Simulation summary

cubic PbCdLi2 (space group Fm-3m) by PET-MAD-S 1.6 (machine-learned potential) (remark: without LO-TO splitting) => top zone-centre optical mode 288 cm⁻¹
ReMoS2Se2, 2D slab, +0.5% in-plane biaxial strain by PBE+SOC => near-Fermi-level density of states (DOS, window half-width ≈ 0.2 eV) 0.536 states/eV per atom
tetragonal bilayer strontium ruthenate (Sr3Ru2O7) (space group I4/mmm), -2.25% axial strain along [110] at fixed cross-section by PBE => magnetization M 0.31 μ_B/atom
trigonal Mo2SSe2Te (space group P3m1) by LDA => calculated electronic band gap 0.60 eV
B1 indium nitride by PBE => arithmetic mean of the Voigt and Reuss shear moduli 95.23 GPa, aggregate Young's modulus Y (VRH) 238.2 GPa, relative energy vs. the wurtzite polymorph 214.1 meV per atom, Voigt-Reuss-Hill Poisson ratio ν_VRH 0.251, longitudinal acoustic velocity (polycrystalline average) 5.910 km/s, polycrystalline transverse sound velocity 3.408 km/s
trigonal NiCoTe2 (space group P-3m1), at 20 GPa by r2SCAN => lowest optical phonon frequency at Γ (imaginary shown as negative) 135.5 cm⁻¹
Nb6CoCu (space group Pm-3) by MS2 (remark: doubtful: the average over energy may be far from the value at the Fermi level itself, and can even change the other way) => near-Fermi-level density of states (DOS, window half-width ≈ 0.2 eV) 0.890 states/eV per atom
orthorhombic Ga3Y2N5 (space group Immm) by PBEsol => cell volume per atom 11.6 A^3/atom
trigonal GaInCu2O4 (space group P-3m1) by SevenNet-l3i5+D3(BJ) (machine-learned potential) => cell volume per atom 12.4 A^3/atom
Cu3Se2Te (space group P3m1), +3% biaxial strain in the (0001) plane, other dimensions held by PBEsol => near-Fermi-level density of states (DOS, window half-width ≈ 0.4 eV) 0.363 states/eV per atom, strain energy 14.61 meV per atom
hexagonal FeSbS2Te2 (space group P-6m2) by rev-vdW-DF2 => density ρ 6.175 g/cm^3, mean nearest-neighbor separation 2.782 angstrom, a-axis lattice constant 3.265 angstrom, unit-cell edge length c 14.47 angstrom, average of the 6 shortest interatomic distances from the Sb site 3.265 angstrom
cubic CrV3 (space group Fm-3m) by SevenNet-0 (machine-learned potential) => cell volume per atom 12.8 A^3/atom
rhombohedral Hf2InSc2N5 (space group R-3m), -1% uniaxial deformation along [11-20] by PBE => unit-cell edge length c 43.48 angstrom, density ρ 8.040 g/cm^3, mean nearest-neighbor separation 2.262 angstrom, shortest Sc nearest-neighbour distance 2.260 angstrom, maximum first-shell bond length around scandium 2.284 angstrom, mean transverse normal strain 0.206 %
CaHfAg7Hg3 (space group Pm) by PBEsol => near-Fermi-level density of states (DOS, window half-width ≈ 0.4 eV) 0.428 states/eV per atom
trigonal SnSeTe (space group P-3m1) by LDA => near-Fermi-level density of states (DOS, window half-width ≈ 0.2 eV) 0.471 states/eV per atom
cubic Si3C5 (space group P-43m), (001) biaxial strain, ε = -0.75% by WC (remark: without LO-TO splitting) => top zone-centre optical mode 905 cm⁻¹
monoclinic RhCoF5 (space group C2/c) by PBE+U => cell volume per atom 13.2 A^3/atom
tetragonal bismuth chloride oxide (space group P4/nmm), +2% axial strain along [001] at fixed cross-section by PBE+D3(BJ) => low-frequency dielectric constant 42.6
rhombohedral ordered In1.5Ga0.5O3 (space group R3), (0001) biaxial strain, ε = -1.5% by RPBE => electron effective mass m* 0.18 m₀
hexagonal SiAl2 (space group P6222) by PBEsol => near-Fermi-level density of states (DOS, window half-width ≈ 0.2 eV) 0.412 states/eV per atom
Au3AsS3 (space group R3c), on the lattice of Ag3AsS3 by PBEsol => low-frequency dielectric constant 13.8
MoSTe (space group P63mc) by HSE06@PBE => calculated lowest direct band-gap energy E_dir 1.847 eV
hexagonal InSc2 (space group P63/mmc), (10-10)-plane biaxial strain: -3.6%, cell clamped out of plane by r2SCAN => near-Fermi-level density of states (DOS, window half-width ≈ 0.2 eV) 1.238 states/eV per atom, strain energy 33.89 meV per atom, average in-plane stress (σ_xx + σ_yy)/2 (tensile > 0) -7.023 GPa
fcc silver by PBE => cell volume per atom 17.9 A^3/atom; vs measured: volume = 17.05 Å³/atom (293 K, diffraction)
monoclinic WNbSi4 (space group C2/m), +0.75% uniaxial deformation along [010] by PBE => cell volume per atom 14.3 A^3/atom
orthorhombic AlIn2SbAs2 (space group Imm2) by PBEsol => heat of formation -0.20 eV/atom
tetragonal PbSiGe2 (space group P-4m2), -3% uniaxial deformation along [110] by SevenNet-0 (machine-learned potential) (remark: doubtful: it relaxed to a cell whose proportions differ from the given one's by over 8%) => cell volume per atom 27.4 A^3/atom
GaAl2InO6 (space group Cm) by PBE => a-axis lattice constant 12.25 angstrom, b lattice parameter 3.055 angstrom, unit-cell edge length c 6.059 angstrom, density ρ 5.074 g/cm^3, mean nearest-neighbor separation 1.891 angstrom, lattice angle β of the conventional cell 105.1 deg
AgIn4 (space group Ccce) by PBE => near-Fermi-level density of states (DOS, window half-width ≈ 0.2 eV) 0.412 states/eV per atom
trigonal TiHf2N3 (space group P-3m1), (0001) biaxial strain, ε = -4.5% by PBE => near-Fermi-level density of states (DOS, window half-width ≈ 0.2 eV) 0.320 states/eV per atom
trigonal Mo4SSe5Te2 (space group P3m1) by PBE+D3(BJ) => calculated lowest direct band-gap energy E_dir 1.033 eV
trigonal Ga3NPAs (space group P3m1), (11-20) biaxial strain, ε = +3.6% by revTPSS => near-Fermi-level density of states (DOS, window half-width ≈ 0.2 eV) 0.086 states/eV per atom